Calculated properties

[r²SCAN+rVV10] Ag2Lu in I4/mmm: volume per atom = 19.7 Å^3/atom
[GGA-PBE] Cr2O3 in R-3c: static relative permittivity = 15.3; vs observed: static permittivity 12
[vdW-DF-cx] Ba(IO3)2·H2O in C2/c: enthalpy of formation = -1.12 eV atom⁻¹; vs observed: formation enthalpy -1337 kJ/mol for Ba(IO3)2(H2O) (monoclinic, 298 K)
[vdW-DF-cx] Sn2Na3ClF6 in R-3c: volume per atom = 17.3 Å^3/atom
[vdW-DF3-opt2] Cd2SiO4 in Fddd: volume per atom = 12.6 Å^3/atom
[r²SCAN+D3] bcc iron: net spin moment = 2.64 μB per atom; vs observed: saturation moment per atom 2.2 μB (bulk)
[HSEsol] lacunar spinel Nb4GaS8: enthalpy of formation = -1.20 eV atom⁻¹
[r²SCAN+D3] caesium chromate (Cs2CrO4) in Pnma: enthalpy of formation = -2.19 eV atom⁻¹; vs observed: formation enthalpy -1430 kJ/mol (298 K, thermochemical tables)
[r²SCAN+D3] zinc-blende ZnSe in F-43m: elastic stiffness constant C33 = 92.5 GPa, elastic stiffness constant C44 = 42.0 GPa, elastic stiffness constant C66 = 42.0 GPa; vs observed: C44 44.1 GPa (298 K)
[r²SCAN] body-centered cubic tantalum metal: polycrystalline shear modulus G = 63.6 GPa, isotropic Young's modulus = 173 GPa, isotropic Poisson's ratio = 0.359, elastic stiffness constant C11 = 269 GPa, elastic stiffness constant C12 = 172 GPa, elastic stiffness constant C13 = 172 GPa; vs observed: shear modulus 69 GPa (0 K), Young's modulus 186 GPa (bulk), Poisson's ratio 0.35 (annealed), C11 267 GPa (bcc, single crystal, 298 K), C12 154.46 GPa (cubic, single crystal, 298 K)
[vdW-DF3-opt2] Heusler MnRh2Ge (remark: in its own antiferromagnetic order): net spin moment = 0.00 μB per atom; vs observed: saturation moment per atom 1.155 μB (saturation magnetisation)
[optB86b-vdW] barringerite (diiron phosphide): site-resolved spin magnetic moment of Fe = 2.15 Bohr magnetons; vs observed: ordered moment 2.2 μB (for Fe, the largest, at the site with five P neighbours, by neutron diffraction)